Computed values

Cs2LiPa2Se6 in C2/m, No. 12 | r²SCAN+rVV10 shifted to the HSE06 gap | refractive index n along [010] at λ = 589 nm: 2.13 | refractive index approximately perpendicular to (001) at a wavelength of 589 nm: 2.34 | index of refraction at 589 nm along a principal axis tilted 5° from a: 2.57
LaBi2RuO8 in Cmmm | r2SCAN | shortest Ru–O distance: 1.79 Å | shortest Bi–O distance: 2.18 Å | shortest La–O distance: 2.38 Å
Y3ScO6 in Cmc2_1, No. 36 | r2SCAN | bulk-to-shear modulus ratio: 2.31 | longitudinal sound velocity: 6.81 km/s | vt: 3.57 km/s | mean sound velocity vm: 3.99 km/s | θ_Debye: 499 K | κL,min: 1.4 W m-1 K-1
PrAuSb2 in P4/nmm, No. 129 | r²SCAN+rVV10 | ⟨V_Bader⟩(Pr): 21.1 Å^3 | ⟨V_Bader⟩(Au): 22.2 Å^3 | ⟨V_Bader⟩(Sb): 29.2 Å^3
K3SnTe3 in P2_1/c, No. 14 | r²SCAN+rVV10 | m* of holes at 6° from the normal to (100): 0.49 m_e | hole effective mass along the b axis: 0.96 m_e | hole eff. mass (6° from c): 4.9 m_e
HfZrCo in Ima2, No. 46 | r2SCAN | average spin moment per Co atom including induced moments: 0.60 μB
WGaAl4 in P6322 | r2SCAN (remark: metallic, and in good metals electrons carry most of the heat) | bulk-to-shear modulus ratio: 1.29 | longitudinal sound velocity: 6.51 km/s | vt: 4.02 km/s | mean sound velocity vm: 4.43 km/s | θ_Debye: 534 K | κL,min: 1.3 W m-1 K-1
RbCdFeCl5 in C2/c, No. 15 | r²SCAN+U+rVV10 | Cl 3p electron count per atom (filled states): 5.7 | occupied Cl 3p band centre relative to the VBM: -2.46 eV
BiPdTeO6 in P-31c, No. 163 | r2SCAN | Bader partial charge averaged over Bi sites: 2.13 e | Bader partial charge averaged over Pd sites: 1.32 e | Bader partial charge averaged over Te sites: 3.37 e | Bader partial charge averaged over O sites: -1.14 e
GaZr2Te4 in C2/m, No. 12 | r²SCAN+rVV10 | Ga 4s electron count per atom (filled states): 1.8 | mean energy of the filled gallium 4s states measured from the Fermi level: -4.53 eV | Ga 4p electron count per atom (filled states): 1.3 | Zr 4d electron count per atom (filled states): 2.9 | mean energy of the filled zirconium 4d states measured from the Fermi level: -2.86 eV | Te 5s electron count per atom (filled states): 1.7
La(SH)2Br in P2_1/m, No. 11 | r²SCAN shifted to the HSE06 gap | RI at 589 nm (9° from the c axis): 2.14 | RI at 589 nm (almost normal to the bc plane): 2.14 | refractive index n along [010] at λ = 589 nm: 2.17
La3YN4 in P2/c | r²SCAN shifted to the HSE06 gap | refractive index in the long-wavelength limit: 3.11 | high-frequency relative permittivity: 9.69 | real part of the complex refractive index at 589 nm: 2.73 | long-wavelength refractive-index anisotropy: 0.056 | double refraction for 589 nm light: 0.094 | photon energy at which the direct absorption coefficient reaches 1 μm⁻¹: 0.88 eV
C5H4N4O in P2_1/c, No. 14 | r²SCAN+rVV10 shifted to the HSE06 gap | index of refraction at 589 nm along a principal axis tilted 17° from a: 1.62 | refractive index n along [010] at λ = 589 nm: 1.96 | RI at 589 nm (22° from the c axis): 2.16
Y2PoSe2 in Immm | r²SCAN+rVV10 | energy separation ΔE to the next valence band: 0.20 eV
YAgCl4 in P2/m, No. 10 | r²SCAN+rVV10 | hole effective mass along the b axis: 1.3 m_e | hole eff. mass (2° from c): 4.8 m_e
NaSn5Br12 in C2/m, No. 12 | r²SCAN+rVV10 | shortest Sn–Br distance: 2.89 Å | shortest Na–Br distance: 2.95 Å
Sc3PtSn3 in C2/m, No. 12 | r2SCAN | worst-axis resistivity scaling figure of merit ρ0 × λ: 46.9 ×10⁻¹⁶ Ω m²
Th6Mn23-type Y6Fe23 in Fm-3m, No. 225 | r2SCAN | local magnetic moment on Y: -0.36 μB
NiVSe3 in Ama2 | r²SCAN+rVV10 | ⟨V_Bader⟩(Ni): 12.5 Å^3 | ⟨V_Bader⟩(V): 9.7 Å^3 | ⟨V_Bader⟩(Se): 26.5 Å^3
MgCoSn3 in C2/m, No. 12 | r2SCAN | interband imaginary permittivity ε″ at 0.5 eV: 67 | interband imaginary permittivity ε″ at 0.75 eV: 48 | interband imaginary permittivity ε″ at 1 eV: 41 | interband imaginary permittivity ε″ at 1.25 eV: 33 | interband imaginary permittivity ε″ at 1.5 eV: 31 | interband imaginary permittivity ε″ at 2 eV: 31
Ba3Zn4Ga4 in Immm, No. 71 | r2SCAN | V/N: 25.5 Å³/atom
Bi10O12(SeO4)3 in C2, No. 5 | HSE06 | calculated minimum vertical gap between the valence and conduction bands: 3.98 eV | calculated E_gap with SO coupling: 3.60 eV | calculated direct band gap with SOC: 3.66 eV
Hf2Ni9Ga in P4/mmm | r2SCAN | ⟨V_Bader⟩(Hf): 11.8 Å^3 | ⟨V_Bader⟩(Ni): 12.2 Å^3 | ⟨V_Bader⟩(Ga): 11.1 Å^3
CsCdNpSe3 in Cmcm | r²SCAN+rVV10 shifted to the HSE06 gap | refractive index in the long-wavelength limit: 2.33 | high-frequency relative permittivity: 5.45 | real part of the complex refractive index at 589 nm: 2.66 | long-wavelength refractive-index anisotropy: 0.236 | double refraction for 589 nm light: 0.720 | photon energy at which the direct absorption coefficient reaches 1 μm⁻¹: 2.14 eV
CaSc2O4 in Fd-3m | r2SCAN | conduction-band density-of-states effective mass: 1.5 m_e | effective density of states in the conduction band at 300 K: 4.5e+19 cm⁻³ | ΔE to next CB: 0.00 eV | valence-band hole effective mass: 1.9 m_e | hole density-of-states effective mass: 7.6 m_e | NV (300 K): 5.3e+20 cm⁻³
wurtzite-stannite Li2CdGeS4 | r²SCAN shifted to the HSE06 gap | refractive index in the long-wavelength limit: 2.16 | high-frequency relative permittivity: 4.66 | real part of the complex refractive index at 589 nm: 2.24 | long-wavelength refractive-index anisotropy: 0.021 | double refraction for 589 nm light: 0.030 | Abbe number: 18
C6H8ClNO2 in P2_1/c, No. 14 | r²SCAN+rVV10 | V/N: 9.6 Å³/atom [lab value: volume 10.25 Å³/atom (291 K, diffraction)]
Rb6OSI2 in Fm-3m | r²SCAN+rVV10 shifted to the HSE06 gap | α_dir(589 nm): 1.5 per μm | ideal solar cell efficiency for a 0.5 μm thick absorber with direct absorption only: 19.2 %
La3BiTe3 in R-3, No. 148 | r²SCAN+rVV10 | La 5d electron count per atom (filled states): 1.9 | La 4f electron count per atom (filled states): 0.2 | occupied La 4f band centre relative to the VBM: -1.19 eV | Bi 6s electron count per atom (filled states): 1.6 | occupied Bi 6s band centre relative to the VBM: -9.70 eV | Bi 6p electron count per atom (filled states): 3.7
LiSc2TaO6 in R3, No. 146 | r2SCAN | cohesive energy per atom with spin-orbit coupling (SOC): 6.77 eV atom⁻¹
Hf2MoZn in P4/mmm, No. 123 | r2SCAN | ⟨V_Bader⟩(Hf): 15.7 Å^3 | ⟨V_Bader⟩(Mo): 21.8 Å^3 | ⟨V_Bader⟩(Zn): 19.5 Å^3
Y6Pd2Au in Immm, No. 71 | r2SCAN | Y 4d electron count per atom (filled states): 2.0 | mean energy of the filled yttrium 4d states measured from the Fermi level: -1.57 eV | Pd 4d electron count per atom (filled states): 9.3 | mean energy of the filled palladium 4d states measured from the Fermi level: -3.72 eV | Au 5d electron count per atom (filled states): 9.5 | mean energy of the filled gold 5d states measured from the Fermi level: -4.77 eV